Computed values

Formula & Space group & Case & Functional & Volume [Å³/atom] & experimental value \\
\hline
AlAu$_2$ & Cmc2$_1$ & - & HSE06 hybrid DFT & 17.2 & - \\
AlNa$_3$AsP & C2/m & - & r2SCAN meta-GGA & 23.2 & - \\
BaSbO$_3$ & R3 & - & DFT (PBEsol) & 16.9 & - \\
ordered Mg$_{0.2}$Cd$_{0.8}$S & I-4 & - & HSE06 hybrid DFT & 24.9 & - \\
Pd$_3$Rb$_2$Se$_4$ & Fmmm & - & r2SCAN meta-GGA & 27.4 & - \\
AlSb & F-43m & +2.4% biaxial strain in the (110) plane & r2SCAN meta-GGA & 30.6 & unstrained AlSb (F-43m): volume 28.86 Å³/atom (diffraction) \\
AlCu$_2$Ir & F-43m & - & vdW-DF3-opt1 & 12.7 & - \\
Fr2WOCl5 & I4mm & +2% biaxial strain in the (001) plane & r2SCAN meta-GGA & 32.1 & - \\